Computed values

PBEsol predicts that Au5In2Sb2 (space group P-3m1, no. 164) (remark: doubtful) has a density of states within about 0.2 eV of the Fermi level of 0.391 states/eV per atom.
r²SCAN gives inverse Heusler Fe2CoSi (biaxial ε∥ = +1%, (001) plane) a density of states within about 0.2 eV of the Fermi level of 0.530 states/eV per atom, a mean Fermi velocity of 3.897 10⁵ m/s, a spin polarisation near the Fermi level of -11.74 %, a largest spin moment on one atom of 2.830 μB, an orbital moment of the most magnetic element of 0.026 μB and an energy relative to the unstrained cell of 1.825 meV/atom.
Experiment gives Co (hcp, P63/mmc) a = 2.507 Å (bulk). Experiment gives Co (α, hcp, P63/mmc) a density of 8.9 g/cm³ (293 K). PBEsol predicts that hcp Co (space group P63/mmc) (spins parallel) has a lattice constant a of 2.454 Å, a lattice constant c of 3.961 Å, a density of 9.472 g/cm³ and a mean distance to the nearest neighbour of 2.435 Å.
HSE06 gives TiPdPb (space group F-43m, no. 216) a calculated band gap of 0.62 eV.
HSE06 gives NaLiZnO2 (space group P3m1, no. 156) (uniaxial strain ∥ [0001]: -1.2%) a mean transverse strain of 0.293 %.
PBEsol gives PdCo2Sn4 (space group C2/m) an elastic Debye temperature of 304.2 K.
r2SCAN+D3(BJ)+SOC predicts that C2H6Se6 (space group P21/c, no. 14) has a mean electron mass of 1.43 m_e.
BEEF-vdW gives C34H44 (space group P-1, no. 2) (remark: doubtful) a hole mass (harmonic mean over directions) of 8.056 m_e.
PBEsol+SOC predicts that Na2UBr6 (space group Fm-3m, no. 225) (remark: doubtful) has a density of states within about 0.2 eV of the Fermi level of 0.698 states/eV per atom.
r²SCAN predicts that NiAuSn (space group I4/mmm) has a density of 11.97 g/cm³, a mean distance to the nearest neighbour of 2.678 Å, a lattice constant a of 4.071 Å, a lattice constant c of 12.53 Å and a mean distance from the Ni site to its 12 nearest neighbours of 2.751 Å.
MACE-MPA-0 (machine-learned potential) predicts that Fe3Co3Ni (space group Fmm2, no. 42) has a shear modulus (Hill average) of 53.24 GPa, a Young's modulus (Hill average) of 146.6 GPa, a Poisson's ratio (Hill average) of 0.377, a longitudinal speed of sound in a polycrystal of 5.686 km/s, a transverse speed of sound in a polycrystal of 2.529 km/s and an elastic Debye temperature of 376.6 K.
LDA predicts that PbZnTe2 (space group R3m) (-1% biaxial strain in the (0001) plane) has a hole mass (harmonic mean over directions) of 0.272 m_e, an energy relative to the unstrained cell of 1.191 meV/atom and a mean in-plane stress, positive in tension of -0.597 GPa.
r2SCAN+D3(BJ) predicts that V2Se (space group P4/nmm) (+2.4% uniaxial strain along [001]) has a mean transverse strain of -0.156 %.
In the lab, Ti2O (P-3m1) shows a = 2.959, c = 4.845 Å (hexagonal) and a density of 5 g/cm³ (hexagonal, X-ray density). r²SCAN predicts that anti-CdI2-type dititanium oxide has a lattice constant a of 2.957 Å, a lattice constant c of 4.820 Å, a density of 5.083 g/cm³, a mean distance to the nearest neighbour of 2.145 Å, a shortest distance from O to its first shell of neighbours of 2.145 Å and a longest distance from O to its first shell of neighbours of 2.145 Å.
MACE-MPA-0 (machine-learned potential) predicts that Nb6PdGa (space group P3, no. 143) has a transverse speed of sound in a polycrystal of 2.733 km/s and an elastic Debye temperature of 350.3 K.
AM05 predicts that Pb3SnZn2Te6 (space group P3m1) has a density of states within about 0.4 eV of the Fermi level of 0.174 states/eV per atom.
vdW-DF-cx predicts that Sr2Bi2O7 (space group C2/m) (remark: doubtful) has a hole mass (harmonic mean over directions) of 2.311 m_e.
LDA predicts that Ti7Mo6 (space group R-3m, no. 166) has a density of states within about 0.4 eV of the Fermi level of 1.109 states/eV per atom.
Experiment gives IrGe (Pnma) a volume of 15.37 Å³/atom (diffraction). PBEsol gives IrGe (space group Pnma, no. 62) a volume of 15.5 Å³/atom.
rSCAN predicts that WRu2Ga (space group P4/mmm, no. 123) has a density of states within about 0.2 eV of the Fermi level of 0.588 states/eV per atom and a mean Fermi velocity of 4.946 10⁵ m/s.
In the lab, CH2ClI (Pna21) shows a = 7.967, b = 4.87, c = 21.351 Å (180 K, diffraction, on the paper's own axes). r2SCAN+D3(BJ) gives CH2ClI (space group Pna21, no. 33) (under 2 GPa pressure) a lattice constant a of 7.864 Å, a lattice constant b of 4.055 Å, a lattice constant c of 21.24 Å, a density of 3.459 g/cm³, a mean distance to the nearest neighbour of 1.432 Å and a shortest distance from Cl to its first shell of neighbours of 1.761 Å.
PBEsol predicts that Mo3Fe (space group Pm-3n) has a net moment of 0.51 μB/atom.
When SrZrO3 (Pnma) at ambient pressure is measured, the volume is 13.79 Å³/atom (diffraction). rigid-ion Morse (force field) gives SrZrO3 (space group Cmcm) (at 2.5 GPa) a volume of 13.9 Å³/atom.
HSE06 predicts that cesium hexafluoromanganate(IV) (space group P-3m1, no. 164) has a calculated band gap of 5.44 eV.
HSE06 predicts that CaInAlSe4 (space group I-4) (-1% biaxial strain in the (100) plane) has a calculated smallest direct gap of 3.397 eV, a hole mass (harmonic mean over directions) of 1.204 m_e, an energy relative to the unstrained cell of 0.742 meV/atom and a mean in-plane stress, positive in tension of -0.377 GPa.
PET-OMat-S (machine-learned potential) predicts that Mn2AlAu (space group P4/mmm, no. 123) (remark: without LO-TO splitting) has a top optical phonon of 280 cm-1.
SevenNet-0 (machine-learned potential) predicts that Y3CoAl3Si2 (space group P-62m, no. 189) has a bulk modulus of 86 GPa.
r²SCAN gives Li2ScInS4 (space group P2221, no. 17) a volume of 22.8 Å³/atom.
PET-OMAD-S (machine-learned potential) predicts that Hf2GaC (space group R3m, no. 160) has an energy of formation of -0.79 eV/atom.
MACE-MPA-0 (machine-learned potential) gives NiAg2Al3 (space group P3m1, no. 156) an energy of formation of -0.07 eV/atom.
r2SCAN+rVV10 gives In2SnSe3 (space group P21/m, no. 11) a density of 6.195 g/cm³, a mean distance to the nearest neighbour of 2.869 Å, a lattice constant a of 7.147 Å, a lattice constant b of 4.150 Å, a lattice constant c of 10.58 Å and a β of the conventional cell of 90.26 °.
r²SCAN gives BeZnSi2P4 (space group Ama2, no. 40) a volume of 17.9 Å³/atom.